DFT results

Calculations on strontium titanate (SrTiO3) [P4mm] (-0.8% equibiaxial strain in (001)) with HSE06 yield a calculated direct gap Eg,dir of 3.934 eV. Measurements on unstrained SrTiO3 (perovskite, Pm-3m) find a smallest direct gap of 3.75 eV (ellipsometry).
With PBE, we obtain for niobium oxide arsenate (NbAsO5) [P4/nmm] (ε_[110] = +2%, uniaxial) a calculated direct gap Eg,dir of 3.086 eV.
With HSE06@PBE, we obtain for antiperovskite Ca3NSb (ε_[110] = +2%, uniaxial) a calculated direct gap Eg,dir of 1.300 eV.
With HSE06@PBE, we obtain for zinc-blende GaP [F-43m] a calculated direct gap Eg,dir of 2.450 eV. In experiments on it, the smallest direct gap is 2.78 eV (zincblende, 300 K).
Calculations on fluorite TiO2 [Fm-3m] with PBE yield a calculated direct gap Eg,dir of 1.883 eV. In experiments on TiO2 (anatase, I41/amd), the smallest direct gap is 3.5 eV.
With r²SCAN, we obtain for GeO4Si [Cmmm] (at the lattice parameters of SnSiO4) a calculated direct gap Eg,dir of 1.884 eV.
With HSEsol, we obtain for a sheet of GeSe (-2% biaxial strain in its plane) (remark: doubtful: the k-points may have missed a band edge, or a crossing of bands) a calculated direct gap Eg,dir of 1.125 eV.
Calculations on zinc selenide (ZnSe) with B3LYP yield a calculated direct gap Eg,dir of 2.395 eV. Experiment gives it a band gap of 2.67 eV (cubic, 300 K).
With PBE, we obtain for Al3GaS6 [R3] ([0001] axis strained by +2.25%, remaining dimensions unchanged) a calculated direct gap Eg,dir of 1.804 eV.
With PBE+D4, we obtain for AlGa2Sb3 [P3m1] (P3m1 ordered phase, 17% dissimilar pairs) a calculated direct gap Eg,dir of 0.256 eV.
With GW (G0W0 from PBE), we obtain for C4Si3Sn [P-43m] (ε_[111] = +1%, uniaxial) a calculated direct gap Eg,dir of 2.418 eV.
Calculations on Ba10Br4ClN5 [R-3m] with PBEsol yield a calculated direct gap Eg,dir of 0.955 eV.
With HSE06@PBE, we obtain for Ca3SSe2 [P-6m2] a calculated direct gap Eg,dir of 3.822 eV.
With HSE06@PBE, we obtain for Ge2HfN4 [Pm] (+4.5% biaxial strain in the (010) plane) a calculated direct gap Eg,dir of 2.212 eV.
Calculations on a sheet of ZrS2 (-2% biaxial strain in its plane) with GFN1-xTB (tight binding) yield a calculated direct gap Eg,dir of 1.098 eV.
Calculations on NaMgSb [P4/nmm] (-3.6% biaxial strain in the (001) plane) with PBEsol yield a calculated direct gap Eg,dir of 1.106 eV.
Calculations on AlGaN2 [P3m1] (+3% equibiaxial strain in (0001)) with HSE06@PBE yield a calculated direct gap Eg,dir of 3.407 eV.
Calculations on AlIn2N3 [Cmc21] (20 GPa) with PBEsol+D3(BJ) yield a calculated direct gap Eg,dir of 1.067 eV.
Calculations on RuIn3 [P42/mnm] with r²SCAN+rVV10 yield a calculated direct gap Eg,dir of 0.766 eV.
With LDA (VWN), we obtain for Ce2ZrO6 [I4/mmm] a calculated direct gap Eg,dir of 1.978 eV.
Calculations on Br2LiNa [P4/mmm] with HSE06@PBE yield a calculated direct gap Eg,dir of 4.286 eV.
Calculations on MgS2SeZn2 [P3m1] (-3% equibiaxial strain in (0001)) with GW (G0W0 from PBEsol) yield a calculated direct gap Eg,dir of 2.558 eV.
With PBE, we obtain for Se4SnZr [I-4] (+1% equibiaxial strain in (001)) a calculated direct gap Eg,dir of 1.087 eV.
Calculations on cadmium telluride (CdTe) (ε_[111] = +1.2%, uniaxial) with GLLB-SC yield a calculated direct gap Eg,dir of 1.275 eV. In experiments on unstrained CdTe (zinc blende, F-43m), the band gap is 1.5 eV.